* SnZnGe2O6 (R3), R3 order with 100% unlike pairs: DFT (PBEsol) volume 11 Å³ per atom
* LaIrSi (P213): PET-OMat-S (machine-learned potential) volume 22 Å³ per atom; vs measured: volume 21.47 Å³/atom (diffraction)
* Au<sub>6</sub>NiPd (I4/mmm), under biaxial strain of -1% in the (001) plane: PET-OMat-S (machine-learned potential) volume 17 Å³ per atom
* AgMnSc<sub>2</sub>C (P4/mmm): DFT (PBEsol) (remark: not the ground state) volume 15 Å³ per atom
* R-Nb<sub>2</sub>O<sub>5</sub> (C2/m), under biaxial strain of +1.5% in the (100) plane: DFT (PBEsol) volume 14 Å³ per atom; vs measured: unstrained Nb2O5 (C2/m): volume 14.64 Å³/atom (diffraction)
* Ni<sub>2</sub>GeSi (P4/nmm), under biaxial strain of +1.5% in the (001) plane: DFT (r2SCAN) volume 12 Å³ per atom
* Ni<sub>7</sub>PdPtFe<sub>3</sub> (Fmmm), Fmmm-type order, 100% pairs of dissimilar atoms: DFT (r2SCAN) volume 12 Å³ per atom
* C<sub>16</sub>H<sub>6</sub>S<sub>6</sub> (C2/c), under 3 GPa: r2SCAN+D3(BJ)-ATM volume 11 Å³ per atom; vs measured: C16H6S6 (C2/c) at ambient pressure: volume 12.73 Å³/atom (160 K, diffraction)
* HgMgSe<sub>2</sub> (I-42d): DFT-LDA volume 26 Å³ per atom
* rock-salt InP, under biaxial strain of -1% in the (001) plane: GFN1-xTB (tight binding) volume 20 Å³ per atom; vs measured: unstrained InP (F-43m): volume 25.27 Å³/atom (diffraction)
* Cd<sub>7</sub>Ir<sub>3</sub> (Im-3m): DFT (r2SCAN) volume 21 Å³ per atom
* Mo<sub>5</sub>NbTa<sub>4</sub> (P4/mmm): DFT (PBEsol) volume 16 Å³ per atom
* GeSnC (Ima2), at 9 GPa: WC volume 16 Å³ per atom
* Nb2Se3 (P21/m): DFT (PBEsol) volume 19 Å³ per atom; vs measured: volume 20.02 Å³/atom (diffraction)
* Y<sub>2</sub>Si<sub>2</sub>O<sub>7</sub> (Fd-3m): MACE-MPA-0 (machine-learned potential) volume 10 Å³ per atom; vs measured: Y2Si2O7 (C2/m): volume 12.92 Å³/atom (280 K, diffraction)
* NbTaB<sub>4</sub> (Pmmm): PET-OMat-S (machine-learned potential) volume 9 Å³ per atom